Calculated properties

At the DFT-r2SCAN level, Ta2NbSi6 (C222) (-2% biaxial strain in the (001) plane) shows a volume of 14.0 Å³/atom.
At the PET-OMAD-S (machine-learned potential) level, Sn3PtS8 (R-3m) (-0.8% biaxial strain in the (0001) plane) shows a volume of 22.1 Å³/atom.
At the MACE-MPA-0 (machine-learned potential) level, Pd2InSb (Pmma) shows a volume of 20.9 Å³/atom.
According to CHGNet 0.3.0 (machine-learned potential), AgTaO3 (silver tantalate) (R-3c) has a volume of 12.5 Å³/atom. In the lab, AgTaO3 (R3c) shows a volume of 12.10 Å³/atom (diffraction).
At the rev-vdW-DF2 level, BN (boron nitride) (P-6m2) (+0.8% biaxial strain in the (0001) plane) shows a volume of 9.0 Å³/atom. As measured, unstrained BN (F-43m) has a volume of 5.91 Å³/atom (diffraction).
According to GFN1-xTB (tight binding), body-centered cubic tin has a volume of 19.6 Å³/atom. Measurements on Sn (I41/amd) find a volume of 27.05 Å³/atom (diffraction).
At the DFT-PBEsol level, fluorite-type Al2Cu (at 20 GPa) shows a volume of 13.6 Å³/atom. In experiments on Al2Cu (I4/mcm) at ambient pressure, the volume is 14.96 Å³/atom (diffraction).
According to DFT-PBEsol, M'-type yttrium tantalate (+1% biaxial strain in the (100) plane) has a volume of 12.3 Å³/atom. As measured, unstrained YTaO4 (P2/c) has a volume of 12.21 Å³/atom (diffraction).
At the RPBE level, SrHfO3 (strontium hafnate) (R3m) (at 20 GPa) shows a volume of 13.2 Å³/atom.
According to SevenNet-0 (machine-learned potential), Rb2Al2SO3 (R-3m) has a volume of 20.4 Å³/atom.
According to PET-OMat-S (machine-learned potential), Pb2STe (C2/m) (-1.5% uniaxial strain along [001]) has a volume of 31.0 Å³/atom.
At the PET-OMat-S (machine-learned potential) level, TaWMo2Si8 (Pmmm) shows a volume of 13.9 Å³/atom.